Simulation summary

[HSE06@PBE] LiAsSe2 (C2/m) (remark: doubtful: the step to a band edge, which was taken from another method's bands, may not hold here): computed band gap = 0.30 eV [experiment: LiAsSe2 (Cc): band gap 1.11 eV (powder)]
[r2SCAN+rVV10] Al7BN8 (P3m1) (remark: doubtful: it includes the strain energy of another functional's geometry): energy of mixing from AlN and BN in the P63mc structure = 112.6 meV/atom
[MACE-MPA-0 (machine-learned potential)] In2Ga5AlN8 (Pm), neutral V_N defect (site 8 of 8), 32-atom host supercell, chemical potentials taken from the elemental phases: defect formation energy = 3.56 eV
[WC] Mg8Si3Ge (Pm-3m): shear modulus (Hill average) = 48.02 GPa, Young's modulus (Hill average) = 113.1 GPa, highest zone-centre vibration of the computed cell = 349.2 cm⁻¹, energy of mixing from Mg2Ge and Mg2Si in the Fm-3m structure = 0.056 meV/atom, Poisson's ratio (Hill average) = 0.178, longitudinal speed of sound in a polycrystal = 7.360 km/s
[PBE] CdZnS2 (P3m1): computed widest gap near the Fermi level = 1.319 eV, computed gap between filled and empty levels = 1.319 eV
[rev-vdW-DF2] InSbSeTe2 (R3m), nanosheet, layer count 1: energy of formation = -0.19 eV per atom
[PBE] AlBNP (P3m1), neutral N vacancy, under -1% of biaxial strain in the (0001) plane (on the ordered crystal's own axes), 36-atom cell (remark: doubtful): computed widest gap near the Fermi level = 0.280 eV
[PBEsol] Fe2RuPb (110) (Fm-3m), 6.5 Å thin film: density of states within about 0.2 eV of the Fermi level = 1.104 states/eV per atom, spin polarisation near the Fermi level = -40.32 %, largest spin moment on one atom = 2.843 μB